According to r2SCAN meta-GGA, NaTbSiS4 (P21/m, no. 11) has an electron effective mass for density of states calculations of 1.6 m₀, an effective density of states at the conduction band edge at 300 K of 5.1e+19 per cm³, a gap to the next-higher conduction band of 0.52 eV, a valence-band hole effective mass of 0.98 m₀, a hole density-of-states effective mass of 1.5 m₀ and a valence-band effective DOS at 300 K of 4.7e+19 per cm³. According to r2SCAN+U, MnIn2VCl6 (P-1) has an electron effective mass for density of states calculations of 0.68 m₀, an effective density of states at the conduction band edge at 300 K of 1.4e+19 per cm³, an energy separation to the next conduction band of the same spin of 0.14 eV, a separation between the spin-up and spin-down conduction band minima of 0.18 eV, a valence-band hole effective mass of 4.3 m₀ and a hole density-of-states effective mass of 4.7 m₀. At the r2SCAN meta-GGA level, CuMgP4O12 (C2/c, no. 15) shows an electron effective mass for density of states calculations of 17 m₀, an effective density of states at the conduction band edge at 300 K of 1.7e+21 per cm³, an energy separation to the next conduction band of the same spin of 0.00 eV, a separation between the spin-up and spin-down conduction band minima of 3.76 eV, a valence-band hole effective mass of 9.3 m₀ and a hole density-of-states effective mass of 5.7 m₀. According to r2SCAN+rVV10, NpHI6 (C2/m, no. 12) has an electron effective mass for density of states calculations of 6.8 m₀, an effective density of states at the conduction band edge at 300 K of 4.4e+20 per cm³, an energy separation to the next conduction band of the same spin of 0.14 eV, a valence-band hole effective mass of 1.1 m₀, a hole density-of-states effective mass of 1.6 m₀ and a valence-band effective DOS at 300 K of 5.2e+19 per cm³. According to r2SCAN meta-GGA, SrNbSi2O7 (C2, no. 5) has an electron effective mass for density of states calculations of 3.6 m₀, an effective density of states at the conduction band edge at 300 K of 1.7e+20 per cm³, an energy separation to the next conduction band of the same spin of 0.16 eV, a separation between the spin-up and spin-down conduction band minima of 0.49 eV, a valence-band hole effective mass of 21 m₀ and a hole density-of-states effective mass of 14 m₀. According to r2SCAN+U+rVV10, Fe2SbCl8 (C2/m) has an electron effective mass for density of states calculations of 5.4 m₀, an effective density of states at the conduction band edge at 300 K of 3.2e+20 per cm³, an energy separation to the next conduction band of the same spin of 1.73 eV, a valence-band hole effective mass of 3.8 m₀, a hole density-of-states effective mass of 6.8 m₀ and a valence-band effective DOS at 300 K of 4.4e+20 per cm³. At the r2SCAN meta-GGA level, Cs2Li3GaS4 (Ibam, no. 72) shows an electron effective mass for density of states calculations of 0.48 m₀, an effective density of states at the conduction band edge at 300 K of 8.4e+18 per cm³, a gap to the next-higher conduction band of 0.35 eV, a valence-band hole effective mass of 2.4 m₀, a hole density-of-states effective mass of 2.4 m₀ and a valence-band effective DOS at 300 K of 9.2e+19 per cm³. According to r2SCAN+rVV10, UO2Cl2·H2O (P21/m, no. 11) has an electron effective mass for density of states calculations of 17 m₀, an effective density of states at the conduction band edge at 300 K of 1.7e+21 per cm³, a gap to the next-higher conduction band of 0.00 eV, a valence-band hole effective mass of 7.0 m₀, a hole density-of-states effective mass of 7.6 m₀ and a valence-band effective DOS at 300 K of 5.3e+20 per cm³. At the r2SCAN+rVV10 level, C12H15ClO3S (C2, no. 5) shows an electron effective mass for density of states calculations of 2.6 m₀, an effective density of states at the conduction band edge at 300 K of 1.1e+20 per cm³, a gap to the next-higher conduction band of 0.35 eV, a valence-band hole effective mass of 5.8 m₀, a hole density-of-states effective mass of 4.8 m₀ and a valence-band effective DOS at 300 K of 2.7e+20 per cm³. According to r2SCAN meta-GGA, Rb2ThUN4 (P2/m, no. 10) has an electron effective mass for density of states calculations of 6.7 m₀, an effective density of states at the conduction band edge at 300 K of 4.4e+20 per cm³, a gap to the next-higher conduction band of 0.26 eV, a valence-band hole effective mass of 1.1 m₀, a hole density-of-states effective mass of 1.6 m₀ and a valence-band effective DOS at 300 K of 5.2e+19 per cm³. At the r2SCAN+U level, Mn2OCl2 (Fddd, no. 70) shows an electron effective mass for density of states calculations of 0.47 m₀, an effective density of states at the conduction band edge at 300 K of 8.1e+18 per cm³, an energy separation to the next conduction band of the same spin of 0.68 eV, a valence-band hole effective mass of 0.98 m₀, a hole density-of-states effective mass of 1.0 m₀ and a valence-band effective DOS at 300 K of 2.5e+19 per cm³. According to r2SCAN meta-GGA, Rb2LiMnH6 (P-3m1, no. 164) has an electron effective mass for density of states calculations of 2.3 m₀, an effective density of states at the conduction band edge at 300 K of 8.5e+19 per cm³, an energy separation to the next conduction band of the same spin of 0.13 eV, a separation between the spin-up and spin-down conduction band minima of 0.52 eV, a hole density-of-states effective mass of 25 m₀ and a valence-band effective DOS at 300 K of 3e+21 per cm³. At the r2SCAN meta-GGA level, Li2CaCdCl6 (R3) shows an electron effective mass for density of states calculations of 0.69 m₀, an effective density of states at the conduction band edge at 300 K of 1.4e+19 per cm³, a gap to the next-higher conduction band of 2.00 eV, a valence-band hole effective mass of 4.9 m₀, a hole density-of-states effective mass of 12 m₀ and a valence-band effective DOS at 300 K of 1.1e+21 per cm³. At the r2SCAN+U level, manganese(III) metaphosphate (P212121, no. 19) shows an electron effective mass for density of states calculations of 18 m₀, an effective density of states at the conduction band edge at 300 K of 2e+21 per cm³, an energy separation to the next conduction band of the same spin of 0.00 eV, a valence-band hole effective mass of 7.9 m₀, a hole density-of-states effective mass of 7.1 m₀ and a valence-band effective DOS at 300 K of 4.7e+20 per cm³. According to r2SCAN+rVV10, germanium monosulfide (R3m, no. 160) has an electron effective mass for density of states calculations of 0.78 m₀, an effective density of states at the conduction band edge at 300 K of 1.7e+19 per cm³, a gap to the next-higher conduction band of 0.85 eV, a valence-band hole effective mass of 0.44 m₀, a hole density-of-states effective mass of 2.1 m₀ and a valence-band effective DOS at 300 K of 7.4e+19 per cm³. Measurements on GeS (orthorhombic layered, Pnma) find a hole mass of 2.44 m_e (along c, 77 K, ARPES). According to r2SCAN+rVV10, barium triselenide (P21212, no. 18) has an electron effective mass for density of states calculations of 0.43 m₀, an effective density of states at the conduction band edge at 300 K of 7e+18 per cm³, a gap to the next-higher conduction band of 0.35 eV, a valence-band hole effective mass of 0.92 m₀, a hole density-of-states effective mass of 3.0 m₀ and a valence-band effective DOS at 300 K of 1.3e+20 per cm³.